formula, symmetry, system, method, remark, volume [Å³ per atom], experiment
zirconium molybdenum sulfide (ZrMoS4), P-6m2, +2% (0001) biaxial strain, GFN1-xTB (tight binding), doubtful: it relaxed to a cell whose proportions differ from the given one's by over 8%, 20, -
rocksalt lead selenide, -, -, PBE, -, 30, "volume 28.45 Å³/atom (120 K, diffraction)"
GeAs2S2Te2, Imm2, pressure: 2 GPa, PET-MAD-S 1.6 (machine-learned potential), -, 24, -
ScTi6Sn6, P6/mmm, -, SevenNet-0 (machine-learned potential), -, 21, -
CaSrTi2O6, Fm-3m, -, LDA, -, 11, -
hafnium nickel silicide (HfNiSi2), Pmm2, pressure: 5 GPa, PBEsol, -, 14, -
TaCoAl intermetallic, Cmmm, pressure: 4.5 GPa, PBEsol, -, 14, -
Pd4GeSi, P-6m2, pressure: 6 GPa, MACE-MPA-0 (machine-learned potential), -, 14, -